First-principles data

Within LDA, NaBiO₂ [R3̄m] is found to have an electron effective mass of 0.34 m0.

Within r2SCAN, alpha-iron phosphate [P3₁21] (remark: not the ground state) is found to have a mean atomic volume of 13.8 Å^3/atom. As measured, it has a volume of 13.73 Å³/atom (diffraction).

Within PET-OMat-S+D3(BJ) (machine-learned potential), rhombohedral bismuth selenide is found to have a mean atomic volume of 28.4 Å^3/atom. Measurements on it find a volume of 28.38 Å³/atom (diffraction).

Y2PbTiO6 [R32] was studied in MACE-MPA-0+D3(BJ) (machine-learned potential) (remark: without LO-TO splitting), where its maximum zone-center phonon frequency (no LO-TO splitting) equals 662 cm^-1.